- CaV(CO3)2 [R-3]: r2SCAN+U electron mass (in the ab plane) 2.2 m_e, electron mass (along c) 3.3 m_e
- tetragonal inverse spinel magnesium orthostannate: DFT-r2SCAN distance to the next valence band 0.00 eV
- Rb2NaTiBr6 [C2/m]: r2SCAN+U+rVV10 shifted to the HSE06 gap refractive index at 589 nm (along b) 1.84, refractive index at 589 nm (at 64° from a) 1.86, refractive index at 589 nm (at 19° from c) 1.88
- corundum-type indium(III) sulfide: DFT-r2SCAN quadrupole coupling size (S) 9.16 MHz, highest NQR line (S) 4.91 MHz
- ZnCoAl4O8 [F-43m]: r2SCAN+U shear modulus 105 GPa, Young's modulus 270 GPa, Poisson ratio 0.29, density 4.51 g/cm³, hydrostatic bulk modulus 212 GPa, universal anisotropy index 0.79
- MnTi2O4 [I41/a]: r2SCAN+U other spins edge below the valence band top 1.79 eV, other spins edge above the conduction band bottom 0.45 eV
- simple cubic antimony: r2SCAN+rVV10 absorption of a small sphere in water (400 to 700 nm) 2.7 μm²/μm³, absorption of a small sphere in water (700 to 1350 nm) 0.82 μm²/μm³
- ordered LaSn2.5Ge0.5 [I4mm]: DFT-r2SCAN mean Bader charge (La) 1.37 e, mean Bader charge (Sn) -0.41 e, mean Bader charge (Ge) -0.67 e
- SrFeF5 [P2_1/c]: r2SCAN+U volume 15.7 Å³ per atom
- AgScSe2 [P-421m]: DFT-r2SCAN bulk modulus 66 GPa
- NbON [C2/m]: DFT-HSE06 calculated least direct gap 2.89 eV, calculated band gap with spin-orbit coupling 2.69 eV [observed: NbON (P21/c): band gap = 2.1 eV (film)]
- BaMgAgGa2 [Imm2]: DFT-r2SCAN elastic constant (C44) 30.8 GPa, elastic constant (C55) 30.9 GPa, elastic constant (C66) 17.5 GPa
- RbNaLiP [R3m]: r2SCAN+rVV10 electron density of states mass 0.17 m_e, effective density of conduction states at 300 K 1.8e+18 per cm³, distance to the next conduction band 4.13 eV, hole mass 1.2 m_e, hole density of states mass 3.5 m_e, effective density of valence states at 300 K 1.6e+20 per cm³
- Y2Mg3Rh2 [C2/m]: DFT-r2SCAN plasma frequency 4.05 eV, rms Fermi velocity 4.98 ×10⁵ m/s, resistivity times mean free path 15.9 ×10⁻¹⁶ Ω m², lowest plasma frequency 3.09 eV, highest plasma frequency 4.56 eV, resistivity times mean free path along best axis 12.4 ×10⁻¹⁶ Ω m²
- Tc3Pt [P6_3/mmc]: DFT-r2SCAN resistivity times mean free path along worst axis 14.8 ×10⁻¹⁶ Ω m²
- Rb4AgAuAs2 [C2/m]: r2SCAN+rVV10 field gradient Vzz (As) -8.57 ×10²¹ V/m², field gradient's asymmetry (As) 0.62, quadrupole coupling size (As) 64.4 MHz, highest NQR line (As) 34.2 MHz
- ordered HgSe0.5S0.5 [P3m1]: r2SCAN+rVV10 mean Bader basin volume (Hg) 26.2 Å³, mean Bader basin volume (Se) 29.9 Å³, mean Bader basin volume (S) 26.7 Å³
- SrZnGaAl2 [I4mm]: DFT-r2SCAN mean interband ε2 from 800 to 2500 nm 19
- Ti2Au6In [C2/m]: DFT-r2SCAN permittivity at 633 nm (ε1) 4.1, permittivity at 633 nm (ε2) 24
- Zr2Fe3Ir [R-3m]: DFT-r2SCAN electrons per atom (filled shells, Zr 4d) 3.1, band centre from the Fermi level (filled shells, Zr 4d) -2.52 eV, electrons per atom (filled shells, Fe 3d) 6.7, band centre from the Fermi level (filled shells, Fe 3d) -2.89 eV, electrons per atom (filled shells, Ir 5d) 8.0, band centre from the Fermi level (filled shells, Ir 5d) -3.68 eV
- YNi2GaSi [P4/nmm]: DFT-r2SCAN shear modulus 56.2 GPa, Young's modulus 148 GPa, Poisson ratio 0.32, density 6.61 g/cm³, hydrostatic bulk modulus 137 GPa, universal anisotropy index 0.49
- RbNa2Si17 [Fd-3m]: DFT-r2SCAN elastic constant (C11) 158 GPa, elastic constant (C12) 44.0 GPa, elastic constant (C44) 55.5 GPa
- Rh2Pd2SbAs [P4mm]: DFT-r2SCAN nearest neighbours (Rh–As) 2.44 Å, nearest neighbours (Pd–As) 2.45 Å, nearest neighbours (Pd–Sb) 2.54 Å
- ZnFeP2O7 [P-1]: r2SCAN+U shifted to the HSE06 gap refractive index at long wavelengths 1.72, electronic permittivity 2.96, refractive index at 589 nm 1.74, birefringence at long wavelengths 0.037, birefringence at 589 nm 0.040, Abbe number 61